| Crystal | Symmetry | System | Functional | Remark | Result | experiment |
|---|---|---|---|---|---|---|
| CrTa4VB6 | P2/m, No. 10 | - | optB88-vdW | - | mean atomic volume 11.3 Å^3/atom | - |
| Mg3LaSc2 | P4/mmm, No. 123 | - | PBEsol | - | bulk modulus B 45 GPa | - |
| C10H10Cl2HgN6O2 | P-1 | at 0.5 GPa | r²SCAN+rVV10+SOC | - | mean atomic volume 10.4 Å^3/atom | C10H10Cl2HgN6O2 (P-1) at ambient pressure: volume = 11.54 Å³/atom (298 K, diffraction) |
| InAl3AsSb3 | P3m1, No. 156 | - | PET-OMat-S (machine-learned potential) | - | formation enthalpy -0.18 eV atom⁻¹ | - |
| VNbCN | C2/m, No. 12 | - | mBEEF | - | DOS near E_F (about ±0.2 eV) 0.359 states/eV per atom | - |
| Ti2PtSe6 | C2/m, No. 12 | P = 6 GPa | optB86b-vdW | - | DOS near E_F (about ±0.2 eV) 0.255 states/eV per atom | - |
| NbNi7 | P-6m2 | - | LDA | - | mean atomic volume 10.8 Å^3/atom | - |
| vanadium(IV) carbide | P63/mmc, No. 194 | input structure: wurtzite (B4) | RPA@r²SCAN | doubtful: it includes the strain energy of another functional's geometry | formation enthalpy -0.31 eV atom⁻¹ | VC (Fm-3m): formation enthalpy = -101.78 kJ/mol (298 K) |
| Sr3Y4O9 | R3, No. 146 | - | MACE-MPA-0 (machine-learned potential) | - | Hill-averaged shear modulus G_H 47.13 GPa; polycrystalline Young's modulus (Hill) 123.3 GPa; elastic constant C11 186.4 GPa; elastic constant C12 88.99 GPa; elastic constant C13 51.41 GPa; elastic constant C33 207.5 GPa | - |
| ZrSn2O6 | P-31m, No. 162 | - | MACE-MPA-0 (machine-learned potential) | - | bulk modulus B 179 GPa | - |
| CaSbO3 | C2/m, No. 12 | - | HSE06 | - | average distance from the Ca site to its 5 nearest neighbors 2.404 angstrom | - |
| ZnBi2S4 | P-3m1 | - | MGGAC | - | hole effective mass (harmonic mean over directions) 5.927 m₀ | - |
| Mg4CdHgS6 | P1 | on the lattice of Mg4CdHgSe6 | r²SCAN | - | CBM effective mass 0.25 m₀ | - |
| Pb7Se3Te4 | R-3m, No. 166 | ordered R-3m structure with 43% unlike-atom pairs | PBEsol | - | formation enthalpy -0.44 eV atom⁻¹ | - |
| Ga5NAs4 | Imm2 | - | PBEsol | - | mean atomic volume 20.0 Å^3/atom | - |
| BaPd3Ge | I4mm, No. 107 | - | SCAN | - | DOS near E_F (about ±0.2 eV) 0.296 states/eV per atom | - |
| uranium diantimonide | P4/nmm, No. 129 | +1.5% strain applied along the [100] axis | MS1 | - | calculated band-gap energy 0.00 eV | unstrained USb2 (P4/nmm): band gap = 0 eV (a metal, no gap) |
| Ga2Al4AsBi5 | P3m1, No. 156 | -1% biaxial strain parallel to (11-20) | r²SCAN | - | mean atomic volume 30.1 Å^3/atom | - |
| cobalt phosphosulphide | P21/c, No. 14 | - | mBJ | - | hole effective mass (harmonic mean over directions) 0.376 m₀; median energy of optical transitions 3.831 eV | - |
| C6H6F8O6 | C2/c, No. 15 | P = 3 GPa | rVV10 | - | maximum first-shell bond length around carbon 1.381 angstrom; relative volume change -12.31 % | - |
| Cu2InBi2 | P21/m, No. 11 | cell parameters taken from Au2InBi2 | PBEsol | - | average nearest-neighbor distance 2.747 angstrom; d_avg (Cu site to first-shell neighbours) 2.917 angstrom | - |
| FeIr2Zn | P4/mmm, No. 123 | +2% biaxial strain parallel to (001) | MVS | - | DOS near E_F (about ±0.4 eV) 0.637 states/eV per atom; degree of spin polarisation around E_F -5.82 %; largest on-site spin moment 3.209 μ_B | - |
| Li2CaGeSe4 | I-42m | - | evGW@r²SCAN | - | calculated minimum direct band gap 3.006 eV | - |
| PX-phase lead(II) titanate | - | - | PBEsol | - | mean atomic volume 14.5 Å^3/atom | volume = 14.65 Å³/atom (293 K, diffraction) |